Computed values

r2SCAN predicts that Mn5Te8 (manganese telluride) (F-43m) has a bulk modulus of 35 GPa.

r2SCAN+rVV10 gives CsGaO2 (cesium gallium oxide) (I-42d) a bulk modulus of 77 GPa.

r2SCAN gives ZrFeRu2B4 (zirconium iron ruthenium boride) (P-6m2) a bulk modulus of 212 GPa.

r2SCAN predicts that Ti3V2Co2B12 (Immm) has a bulk modulus of 283 GPa.

r2SCAN predicts that TiHfTlKTe4 (P2/m) has a bulk modulus of 34 GPa.

r2SCAN gives CuAuS (copper gold sulfide) (Cmcm) a bulk modulus of 66 GPa.

r2SCAN gives LiRuGe (lithium ruthenium germanide) (Cmcm) a bulk modulus of 134 GPa.

r2SCAN gives YBO3 (P21) a bulk modulus of 167 GPa. In the lab, YBO3 (monoclinic pseudo-vaterite, C2/c) shows a bulk modulus of 164 GPa (high-pressure powder XRD).

r2SCAN predicts that Mn4C (manganese carbide) (Pm-3m) has a bulk modulus of 102 GPa.

r2SCAN gives W2FeB2 (P4/mbm) a bulk modulus of 318 GPa.

r2SCAN gives Na3Ba3GaAs4 (sodium barium gallium arsenide) (P63mc) a bulk modulus of 31 GPa.

r2SCAN+rVV10 predicts that CrSeI (P3m1) has a bulk modulus of 32 GPa.

r2SCAN predicts that TaBeB (tantalum beryllium boride) (I41md) has a bulk modulus of 255 GPa.

r2SCAN predicts that Ti2VZn (P42/mmc) has a bulk modulus of 118 GPa.

r2SCAN gives Fe2Ru3Al intermetallic (Cmmm) a bulk modulus of 232 GPa.

r2SCAN predicts that LiNi2Pd9Te2 (P4/mmm) has a bulk modulus of 134 GPa.

r2SCAN+U gives Ni2ScO3 (P21/m) a bulk modulus of 159 GPa.

r2SCAN gives Sr3Fe2B4C4AsP (Aea2) a bulk modulus of 105 GPa.

r2SCAN+rVV10 predicts that SrSn8 (P-3m1) has a bulk modulus of 42 GPa.

r2SCAN gives NaMn2P2 (sodium manganese phosphide) (P-3m1) a bulk modulus of 47 GPa.

r2SCAN gives CoRhGe (cobalt rhodium germanide) (Cmcm) a bulk modulus of 197 GPa.

PBEsol gives orthorhombic-II ZrO2 a bulk modulus of 247 GPa. In experiments on ZrO2 (Pnma), the bulk modulus is 332 GPa (cotunnite).

r2SCAN+rVV10 gives Bi (P-3m1) a bulk modulus of 21 GPa. When Bi (I, R-3m) is measured, the bulk modulus is 31.5 GPa.

r2SCAN predicts that Ta2Hf4C3N2 (R-3m) has a bulk modulus of 265 GPa.